1. Co2Rh (space group C2/m): r2SCAN magnetic moment 1.63 μB/atom
2. Ni3Co5Te16 (space group P2/m): r2SCAN formation energy -0.16 eV/atom
3. Ta48Ge15Sb (space group P1): r2SCAN density 14.79 g/cm³, energy above competing phases 13 meV/atom, cohesive energy 7.22 eV/atom, states at Fermi level 0.48 per eV per atom
4. NaSr5Zn6O12 (space group #31): r2SCAN density 5.33 g/cm³, energy above competing phases 27 meV/atom, cohesive energy 4.33 eV/atom, states at Fermi level 0.25 per eV per atom
5. HgSi2O4 (space group #166): HSE06 volume 18.9 Å³/atom
6. Re7MnB16 (space group Pmma): r2SCAN density 11.88 g/cm³, energy above competing phases 27 meV/atom, cohesive energy 6.81 eV/atom, states at Fermi level 0.23 per eV per atom
7. AlTa3N4 (space group P63/mmc), (10-11) surface: PBEsol surface energy 2.74 J/m2
8. YZr3N4 (space group #221): LDA density 7.20 g/cm³, energy above competing phases 43 meV/atom, states at Fermi level 0.28 per eV per atom
9. GeTeSe (space group P-4): r2SCAN+rVV10 density 5.10 g/cm³, energy above competing phases 18 meV/atom, cohesive energy 3.24 eV/atom [measured: GeTeSe (α): density 5.6 g/cm³]
10. Mo3In (space group Pm-3n): r2SCAN bulk modulus 223 GPa
11. Mg3Si2Te6 (space group #163): a learned potential, on slabs that it relaxed and DFT didn't mean surface energy of the equilibrium shape, from slabs that a learned potential relaxed and DFT didn't 0.46 J/m², share of the equilibrium shape on its main form of face, from slabs that a learned potential relaxed and DFT didn't 41 %, flatness of the equilibrium shape, from slabs that a learned potential relaxed and DFT didn't 1.1, elongation of the equilibrium shape, from slabs that a learned potential relaxed and DFT didn't 1, sphericity of the equilibrium shape, from slabs that a learned potential relaxed and DFT didn't 0.94
12. Bi3IrSi4Te12 (space group #146), neutral Bi vacancy: r2SCAN+rVV10 change of the net moment by a vacancy 0.00 μB
13. SnGe25Si14 (space group P-4): r2SCAN density 4.39 g/cm³, energy above competing phases 18 meV/atom, cohesive energy 4.12 eV/atom
14. MgHf18N12S15 (space group #8): r2SCAN volume 16.1 Å³/atom
15. TaPd6Al(10-10) surface (space group #194): r2SCAN work function 4.63 eV
16. Hf4Zr16O37S (space group P1): r2SCAN formation energy -3.58 eV/atom
17. CaCoPt4AuSn (space group #123): r2SCAN volume 16.6 Å³/atom
18. Zr3Ga2 (space group #127): r2SCAN volume 20.0 Å³/atom [measured: volume 19.94 Å³/atom (diffraction)]
19. Na3Sr2TaO6(103) surface (space group #70): r2SCAN (remark: on (103), nearest to O) barrier to splitting adsorbed H2 in r2SCAN 0.10 eV, energy of H2's fragments side by side in r2SCAN -0.24 eV, transition-state energy for splitting H2 in r2SCAN 0.00 eV
20. ZnAl4 (space group R-3m), (01-12) surface: r2SCAN work function 4.15 eV
21. NaLu2CuSe4 (space group #10): r2SCAN+rVV10 binding energy of a hydrogen-like donor 43.5 meV, orbital radius of a hydrogen-like donor 12.7 Å, static permittivity that screens a point charge 13.1
22. Ba2(PO4)I (space group #140): r2SCAN+rVV10 density 5.26 g/cm³, energy above competing phases 127 meV/atom, cohesive energy 5.48 eV/atom
23. Zr3As (space group Cmcm), (023) surface: r2SCAN surface energy 1.85 J/m2
24. Mg2RuH6 (space group #225): HSE06 computed least direct gap 4.53 eV, computed band gap with spin-orbit coupling 4.47 eV